First-principles data

We ran r2SCAN+U on O4Ti2V [C222_1] and found that its volume is 11.2 Å³ per atom. When CdIn4SSb4 [Imm2] is calculated with r2SCAN, the volume is 33.1 Å³ per atom. When Ni2SnZr2 [P4/mbm] is calculated with r2SCAN, the volume is 17.1 Å³ per atom. In the lab, Ni2SnZr2 (P4/mbm) shows a volume of 17.05 Å³/atom (diffraction). We ran r2SCAN on YIr3B2 [P6/mmm] and found that its volume is 13.4 Å³ per atom. As measured, YIr3B2 (C2/m) has a volume of 13.18 Å³/atom (diffraction). We ran r2SCAN+rVV10 on BaCaIN [R-3m] and found that its volume is 26.5 Å³ per atom. We ran r2SCAN on CuGe4Zr2 [Amm2] and found that its volume is 17.5 Å³ per atom. We ran r2SCAN+rVV10 on BaBi2Mo2O16W2 [C2/c] (spin polarization neglected) and found that its volume is 14.1 Å³ per atom. When CrGe3Ti4 [I4/mcm] is calculated with r2SCAN, the volume is 15.4 Å³ per atom.